Simulation summary

GGA-PBE gives IrPt7Si8 (Pm, No. 6) (ε_biax = +3% in the (100) plane) a volume of 15.8 Å³ per atom. GGA-PBEsol predicts that TiHf2NbO8 (Pmmm, No. 47) (ε_biax = -1.2% in the (100) plane) (remark: doubtful) has a density of states within about 0.4 eV of the Fermi level of 0.295 states/eV per atom and a spin polarisation near the Fermi level of 27.35 %. GGA-PBE gives YSc2N3 (P-3m1, No. 164) (uniaxially strained by +1% along [0001]) (remark: without LO-TO splitting) a top optical phonon of 598 cm⁻¹. r²SCAN predicts that NiSnC (F-43m, No. 216) has an energy of formation of 1.28 eV per atom. r2SCAN+rVV10 gives Ru2NiAl3 (Pmmm, No. 47) (uniaxially strained by +0.75% along [100]) a volume of 12.7 Å³ per atom. Experiment gives unstrained AlSb (F-43m) a volume of 28.86 Å³/atom (diffraction). PET-OMAD-S (machine-learned potential) predicts that zinc-blende AlSb (ε_biax = -1.2% in the (111) plane) has a volume of 28.6 Å³ per atom. LDA predicts that SnMo3Se2Te6 (Imm2, No. 44) has a density of states within about 0.4 eV of the Fermi level of 0.339 states/eV per atom. GGA-PBEsol predicts that GeCoSi (F-43m, No. 216) has a volume of 13.5 Å³ per atom. rVV10 predicts that CoCl2 (P-3m1, No. 164) has a lowest optical phonon at the zone centre (negative if imaginary) of 154.5 cm⁻¹. r²SCAN predicts that a two-dimensional (2D) nanosheet of BN has a calculated smallest direct gap of 5.403 eV. GW (G₀W₀@LDA) gives GeSiO4 (Cmmm, No. 65) a calculated band gap of 5.50 eV. Experimentally, PdTe2 (P-3m1) has a volume of 23.90 Å³/atom (113 K, diffraction). rev-vdW-DF2 predicts that 1T-PdTe2 has a volume of 24.7 Å³ per atom. GGA-PBE predicts that CuSbOS (R3m) (remark: doubtful) has a hole mass (harmonic mean over directions) of 0.566 m_e. rev-vdW-DF2 gives TiMo3Se3Te5 (P3m1, No. 156) ((0001) biaxial strain, ε∥ = +3%, ε⊥ = 0) a mean distance to the nearest neighbour of 2.671 Å, a shortest distance from Mo to its first shell of neighbours of 2.594 Å and a longest distance from Mo to its first shell of neighbours of 2.760 Å. r²SCAN predicts that Sn2Si4C5Ge (P3m1) (remark: doubtful: it includes the strain energy of another functional's geometry) has an energy of formation of 0.15 eV per atom. PBE+D3(BJ) gives TaMo3S8 (Imm2) (+0.5% uniaxial strain along [001]) a longest distance from S to its first shell of neighbours of 2.445 Å and a mean transverse strain of -0.088 %.